{"formula": "tetradymite-type Sb2SeTe2", "sg": "R-3m", "case": "ε_biax = +1.6% in the (0001) plane", "xc": "r²SCAN+D3(BJ)", "remark": "doubtful: so small a gap may close between the k-points", "calculated band gap [eV]": 0.1, "expt.": "unstrained Sb2SeTe2 (R-3m): band gap = 0.34 eV (296 K, optical transmission)"}
{"formula": "ZnMgSi2O6", "sg": "Pmc21", "xc": "r2SCAN meta-GGA", "calculated band gap [eV]": 5.2}
{"formula": "Co2Ni2Cu", "sg": "R3m", "xc": "EAM (force field)", "bulk modulus B [GPa]": 164}
{"formula": "SrPbTi2O6", "sg": "Fm-3m", "xc": "GGA-PBEsol", "ΔEf [eV per atom]": -2.8}
{"formula": "Ni4RuSi10", "sg": "R-3m", "xc": "revPBE", "atomic volume [Å³/atom]": 14}
{"formula": "GeCSi2O8", "sg": "C2", "xc": "PW91", "calculated min. direct gap [eV]": 4.515}
{"formula": "Sr2YRuO6", "sg": "R-3", "xc": "GGA-PBE", "D_calc [g/cm³]": 5.463, "average nearest-neighbor distance ⟨dNN⟩ [angstrom]": 2.113, "lattice parameter a [angstrom]": 5.873, "c-axis length [angstrom]": 14.08, "avg. NN distance at the Y site (6 neighbors) [angstrom]": 2.227}
{"formula": "GdNaO2", "sg": "I41/amd", "case": "ε_biax = +1% in the (001) plane", "xc": "GGA-PBE", "calculated band gap [eV]": 3.1}
{"formula": "ReMo", "sg": "Cmmm", "case": "at 16 GPa", "xc": "PET-OMat-S (machine-learned potential)", "ΔH relative to P3m1 [meV atom⁻¹]": -108.5}
{"formula": "alpha-Ta5Si3", "sg": "I4/mcm", "case": "+1.6% biaxial strain in the (001) plane", "xc": "r2SCAN meta-GGA", "perpendicular strain ε⊥ along the (001) normal [%]": -1.118}
{"formula": "MnCoPt3Ni3", "sg": "P-4m2", "xc": "PET-OMat-S (machine-learned potential)", "lowest Γ-point phonon frequency excluding acoustic modes (imaginary reported as negative) [1/cm]": 86.30}
{"formula": "magnesium silicon nitride", "sg": "R-3m", "xc": "GGA-PBEsol", "D_calc [g/cm³]": 3.956, "average nearest-neighbor distance ⟨dNN⟩ [angstrom]": 1.985, "lattice parameter a [angstrom]": 2.831, "c-axis length [angstrom]": 14.59, "shortest interatomic distance involving Mg [angstrom]": 2.158, "expt.": "a = 2.838, c = 14.558 Å (powder); MgSiN2 (Pna21): density = 3.12 g/cm³ (X-ray density, X-ray powder diffraction)"}
{"formula": "ZrHfS2Se2", "sg": "Cm", "xc": "HSE06 hybrid DFT", "calculated band gap [eV]": 1.1}
{"formula": "NiCo2RuSi8", "sg": "Cmmm", "case": "at 10 GPa", "xc": "DFT-LDA", "density of states within about 0.4 eV of the Fermi energy [states/eV per atom]": 0.303}
{"formula": "L12 PtNi3", "sg": "Pm-3m", "xc": "revPBE", "atomic volume [Å³/atom]": 13}
{"formula": "Pt2NiRu", "sg": "P4/mmm", "xc": "PET-OMat-S (machine-learned potential)", "ΔEf [eV per atom]": 0.1}
{"formula": "NbTaNa2O6", "sg": "P4/mmm", "xc": "DFT-LDA", "remark": "without LO-TO splitting", "maximum zone-center phonon frequency (no LO-TO splitting) [1/cm]": 907}
{"formula": "Ga4Se3S", "sg": "P3m1", "xc": "PBE0@PBE", "calculated band gap [eV]": 2.4}
{"formula": "Al4P3As", "sg": "Amm2", "xc": "GGA-PBEsol", "static k value": 11}
{"formula": "anatase-type zirconium dioxide", "sg": "I41/amd", "case": "+1.5% [001] uniaxial strain", "xc": "DFT-LDA", "strain energy Es [meV atom⁻¹]": 1.282, "tension-positive uniaxial stress [GPa]": 1.978}
{"formula": "β-manganese monoboride", "case": "spin-restricted", "xc": "r2SCAN meta-GGA", "remark": "doubtful: it includes the strain energy of another functional's geometry", "ΔE vs. FM start [meV per Mn atom]": 566.0}
{"formula": "tetragonal RuNb", "case": "at 5 GPa", "xc": "GGA-PBEsol", "remark": "doubtful: the average over energy may be far from the value at the Fermi level itself, and can even change the other way", "density of states within about 0.2 eV of the Fermi energy [states/eV per atom]": 1.137}
{"formula": "SnCoCuAg", "sg": "F-43m", "case": "at the lattice parameters of AgCuAuSn", "xc": "GGA-PBEsol", "average nearest-neighbor distance ⟨dNN⟩ [angstrom]": 2.807, "avg. NN distance at the Co site (8 neighbors) [angstrom]": 2.807}
{"formula": "MoNiCuAl", "sg": "Pmmm", "case": "-1% biaxial strain in the (001) plane", "xc": "PET-OMAD-S (machine-learned potential)", "atomic volume [Å³/atom]": 13}
{"formula": "NbTaCs2O6", "sg": "Pmm2", "xc": "GGA-PBEsol", "calculated band gap [eV]": 1.9}
{"formula": "BaSb2O6", "sg": "P-31m", "case": "-1.2% biaxial strain in the (11-20) plane", "xc": "HSE06@PBE", "calculated min. direct gap [eV]": 4.830}
{"formula": "L12 InPt3", "xc": "GGA-PBE", "remark": "doubtful", "density of states within about 0.2 eV of the Fermi energy [states/eV per atom]": 0.778, "average vF [10⁵ m/s]": 3.846}
{"formula": "TiZrSr2O6", "sg": "I4/m", "case": "-2.25% [110] uniaxial strain", "xc": "rev-vdW-DF2", "remark": "doubtful", "orientationally averaged effective hole mass (harmonic average) [m₀]": 2.043}
{"formula": "BaSrHf2O6", "sg": "Fm-3m", "case": "-3% biaxial strain in the (001) plane", "xc": "HSE06@PBE", "calculated min. direct gap [eV]": 5.401}
{"formula": "Nb5TaC2N4", "sg": "C2/m", "case": "+1.6% equibiaxial strain in (010), other strain components zero", "xc": "r2SCAN meta-GGA", "average nearest-neighbor distance ⟨dNN⟩ [angstrom]": 2.204, "shortest C–X distance (X in the first shell) [angstrom]": 2.183, "distance from C to its farthest first-shell neighbor [angstrom]": 2.201}
{"formula": "wurtzite ZnO", "sg": "P63mc", "case": "+1.5% uniaxial strain along [11-20]", "xc": "GGA-PBE", "atomic volume [Å³/atom]": 12, "expt.": "unstrained ZnO (P63mc): volume = 11.90 Å³/atom (293 K, diffraction)"}
{"formula": "Sn2Si3O10", "sg": "C2", "xc": "rigid-ion Morse (force field)", "remark": "without LO-TO splitting", "maximum zone-center phonon frequency (no LO-TO splitting) [1/cm]": 989}